With GW (G₀W₀@PBEsol), we obtain for trigonal ordered Si0.5Ge0.5 (No. 156) a calculated smallest direct gap of 1.435 eV. Calculations on Co3Ni2Si10 (Immm) (-3% biaxial strain in the (100) plane) with LAK yield a calculated band gap of 0.00 eV. With DFT (r2SCAN), we obtain for lonsdaleite (C) (remark: without LO-TO splitting) a highest zone-center phonon of 1330 cm-1. In the lab, C (diamond, Fd-3m) shows a highest zone-centre phonon of 1332 cm⁻¹ (single crystal, Raman). With optB86b-vdW, we obtain for Ga2S2Te (I41md) an electron effective mass of 0.42 m_e. With RPBE, we obtain for rock-salt CoO (Fm-3m) (remark: not the ground state) a volume of 10.0 Å³/atom. As measured, it has a volume of 9.71 Å³/atom (diffraction). Calculations on monoclinic ordered Sc0.875In0.125N (No. 12) (+2.25% [010] uniaxial strain, lateral dimensions fixed) with DFT (LDA) yield a calculated smallest direct gap of 0.363 eV. With PET-OMat-S (machine-learned potential), we obtain for Nb2RuCu (P4/mmm) a formation energy of -0.01 eV/atom. Calculations on rhombohedral ordered AlP0.4As0.4Sb0.2 (No. 160) with DFT (PBEsol) yield a formation energy of -0.38 eV/atom.